Computed values

monoclinic AlInO6Y2 [#8], (100) biaxial strain, ε = -3% by PBEsol -> volume 12.3 Å³ per atom
hexagonal silicon(IV) oxide [#182], +0.8% strain applied along the [0001] axis by PET-OMAD-S (machine-learned potential) -> volume 16.0 Å³ per atom [measured: unstrained SiO2 (P3221): volume 12.55 Å³/atom (diffraction)]
emplectite BiCuS2, at p = 3 GPa by r²SCAN -> volume 21.0 Å³ per atom [measured: BiCuS2 (Pnma) at ambient pressure: volume 21.81 Å³/atom (diffraction)]
cubic H6OsSr2 [#225] by PBEsol -> volume 12.0 Å³ per atom
triclinic O11Sc2Si3Sn [#1] by r2SCAN+rVV10 -> volume 14.2 Å³ per atom
orthorhombic AsGa6Sb5 [#25] by PBEsol -> volume 27.5 Å³ per atom
hexagonal C2SbSiTi4 [#187] by LDA -> volume 13.2 Å³ per atom
monoclinic Ca4GeP4Sn [#8] by HSEsol -> volume 22.9 Å³ per atom
orthorhombic AgCs2Se4Ta [#70], +2% strain applied along the [010] axis by PET-MAD-S 1.6 (machine-learned potential) -> volume 36.1 Å³ per atom
CuPt-ordered AlAs2Ga [#160], at p = 1.5 GPa by WC -> volume 22.7 Å³ per atom
tetragonal Ca2LiNS [#123] by WC -> volume 17.2 Å³ per atom
tetragonal GeHf2 [#140] by MACE-MPA-0 (machine-learned potential) -> volume 19.4 Å³ per atom
orthorhombic IrV [#63] by vdW-DF-C09 -> volume 13.6 Å³ per atom [measured: IrV (P4/mmm): volume 13.79 Å³/atom (diffraction)]
ω-elemental iron by r2SCAN+rVV10 -> volume 12.2 Å³ per atom [measured: Fe (Im-3m): volume 11.76 Å³/atom (298 K, diffraction)]
ZnGaAlS2O2 [C2], -1% biaxial strain in the (001) plane by r²SCAN -> volume 16.2 Å³ per atom
wolframite-type scandium orthoniobate by PET-OMAD-S (machine-learned potential) -> volume 11.5 Å³ per atom